DFT results

Task: estimate the rigid-ion Morse (force field) result for ordered Sn₀.₄Si₀.₆O₂ (space group C2).
Answer: volume 27.6 Å³/atom

Q: What does DFT (PBEsol) give for barium titanate (BaTiO₃) (space group Amm2) (+1.5% [010] uniaxial strain)?
A: The volume is 13.0 Å³/atom.
As measured, unstrained BaTiO3 (Amm2) has a volume of 12.87 Å³/atom (diffraction).

Task: estimate the PET-OMat-S (machine-learned potential) result for ordered Sn₀.₂₅Si₀.₂₅Ge₀.₅ (space group P3m1) (+1.5% [112̄0] uniaxial strain).
Answer: volume 26.3 Å³/atom

Q: What does DFT (PBEsol) give for Ag3In3Sn2 (space group Pmm2)?
A: The volume is 22.4 Å³/atom.

Q: What does DFT (PBE) give for MgPb4Se3Te2 (space group Cm)?
A: The volume is 30.6 Å³/atom.

Task: estimate the MACE-MPA-0 (machine-learned potential) result for WMoCuAl5 (space group P4/mmm).
Answer: volume 14.3 Å³/atom

Q: What does DFT (PBEsol) give for YbMn2Sb2 (space group P-3m1) (-1% biaxial strain in the (0001) plane)?
A: The volume is 23.5 Å³/atom.
In experiments on unstrained YbMn2Sb2 (P-3m1), the volume is 26.35 Å³/atom (diffraction).

Q: What does PBE+D3(BJ) give for NiPS3 (space group C2/m) (+1% biaxial strain in the (001) plane)?
A: The volume is 17.9 Å³/atom.

Task: estimate the GFN1-xTB (tight binding) result for Ge₅C₃ (space group Pm).
Answer: volume 15.3 Å³/atom

Q: What does PBE+U give for Gd2NdRhGa10 (space group Pmmm)?
A: The volume is 20.3 Å³/atom.

Q: What does DFT (PBE) give for Mg₂PbSn₂S₅ (space group I4/mmm) ((001)-plane biaxial strain: +1%)?
A: The volume is 23.4 Å³/atom.

Task: estimate the revPBE result for wurtzite zinc telluride.
Answer: volume 30.3 Å³/atom
Experimentally, it has a volume of 27.59 Å³/atom (diffraction).